formula & symmetry & system & theory & remark & result & observed \\
\hline
Hf2TiNb2N5 & Immm & - & LAK & - & near-Fermi-level density of states (DOS, window half-width ≈ 0.2 eV) 0.431 states/eV per atom & - \\
Al$_{6}$As$_{3}$P$_{2}$Sb & Cm & [001] axis strained uniaxially by +1.6% & PBE & - & computed min. direct gap 1.342 eV & - \\
ordered W$_{0.5}$Mo$_{0.5}$O$_{3}$ & P4cc & ε$_{biax}$ = -0.5% in the (001) plane & PBE & - & volume 13.7 Å³ per atom & - \\
Cd3ZnSe4 & P-43m & - & Stillinger-Weber (force field) & - & volume 26.4 Å³ per atom & - \\
ordered In$_{0.125}$Al$_{0.875}$N & Cm & - & HSE06@PBE & - & computed E$_{gap}$ 3.91 eV & - \\
ordered K$_{1.5}$Na$_{1.5}$Bi & P$\bar{6}$m2 & - & PET-OMat-S (machine-learned potential) & - & elastic tensor component C$_{11}$ 17.52 GPa; elastic tensor component C$_{12}$ 17.34 GPa; elastic tensor component C$_{13}$ 4.35 GPa; elastic tensor component C$_{33}$ 25.87 GPa; elastic tensor component C$_{44}$ 3.72 GPa & - \\
CoLaPS & P4/nmm & - & PBEsol & - & ΔE$_{f}$ -1.19 eV/atom & - \\
KMgSb & P4/nmm & - & PET-OMat-S (machine-learned potential) & - & VRH shear modulus G 13.95 GPa; E$_{VRH}$ 34.52 GPa; elastic tensor component C$_{11}$ 50.82 GPa; elastic tensor component C$_{12}$ 7.60 GPa; elastic tensor component C$_{13}$ 12.56 GPa; elastic tensor component C$_{33}$ 32.43 GPa & - \\
cubic perovskite potassium tantalate & - & - & LDA & - & lowest zone-centre optic mode frequency (negative when imaginary) 119.3 cm-1; ⟨ε$_{∞}$⟩ 5.449; orientationally averaged refractive index in the long-wavelength limit 2.334; birefringence n$_{∥}$ − n$_{⊥}$ relative to the optic axis 0.000 & electronic permittivity 4.3 (single crystal, infrared reflectivity), refractive index 2.24 (cubic perovskite, single crystal, paraelectric phase) \\
C14 Laves phase Fe$_{2}$Ti & - & [11$\bar{2}$0] axis strained uniaxially by +3% & r²SCAN & doubtful & computed E$_{gap}$ 0.00 eV & - \\
HSeY & P$\bar{6}$m2 & ε$_{biax}$ = +1.5% in the (0001) plane & PBE & - & out-of-plane strain normal to (0001) -0.554 % & - \\
AuBi$_{2}$PdSn$_{6}$ & P2 & under biaxial strain of +2.4% in the (100) plane, other dimensions fixed & PBEsol & - & computed E$_{gap}$ 0.00 eV & - \\
HgPbZn$_{2}$ & F$\bar{4}$3m & - & LDA & - & near-Fermi-level density of states (DOS, window half-width ≈ 0.2 eV) 0.378 states/eV per atom; mean carrier speed at the Fermi energy 11.36 10⁵ m/s & - \\
Fe2SnSi & P-6m2 & at 9 GPa & PBEsol & - & magnetization M 0.53 μB/atom & - \\
Cu$_{7}$InO$_{4}$ & P2/m & [001] axis strained uniaxially by -3% & PBE & - & elastic strain energy 1.519 meV/atom; uniaxial tensile stress (negative in compression) -1.076 GPa & - \\
MoN$_{2}$Ru & P3m1 & - & PET-OMAD-S (machine-learned potential) & without LO-TO splitting & highest optical phonon frequency at Γ 652 cm-1 & - \\